First-principles data

MoSeTe (space group P-6m2) was studied in HSE06@PBE, where its calculated direct band gap equals 0.981 eV.
wurtzite CdTe (space group P6$_{3}$mc) was studied in PW91, where its calculated direct band gap equals 0.620 eV. When CdTe (P63mc) is measured, the band gap is 1.47 eV (film, UV-Vis absorption).
Within r2SCAN+D3(BJ), Ta$_{3}$VO$_{10}$ (space group Pm) (at the lattice parameters of Ta$_{3}$NbO$_{10}$) is found to have a calculated direct band gap of 1.810 eV.
Within PW91, HgZnS2 (space group P3m1) is found to have a calculated direct band gap of 0.461 eV.
Sn$_{3}$Ge$_{3}$N$_{8}$ (space group P-6) (+2% uniaxial deformation along [1-100]) was studied in HSE06@PBE, where its calculated direct band gap equals 1.933 eV.
TiGeSi$_{2}$O$_{8}$ (space group Immm) was studied in DFT-PBEsol, where its calculated direct band gap equals 1.619 eV.
Cd$_{2}$BeSe$_{3}$ (space group P3m1) was studied in r2SCAN+D3(BJ), where its calculated direct band gap equals 1.486 eV.
Within PBE0@PBE, AuTeI (space group P21/c) is found to have a calculated direct band gap of 2.057 eV. Experimentally, it has an optical gap of 0.9 eV (approximate value, spectral reflectance).
ferroelectric CsH$_{2}$PO$_{4}$ was studied in HSE06@PBE, where its calculated direct band gap equals 6.949 eV.
Within hybrid DFT (HSE06), B2NP (space group P3m1) is found to have a calculated direct band gap of 1.810 eV.
A two-dimensional crystal of CuAlI$_{4}$ (isotropic in-plane strain of -0.5%) was studied in HSE03, where its calculated direct band gap equals 1.731 eV.
Al$_{5}$Ga$_{3}$N$_{8}$ (space group P-4) (-2.4% isotropic strain within the (100) plane) was studied in HSE06@PBE, where its calculated direct band gap equals 4.456 eV.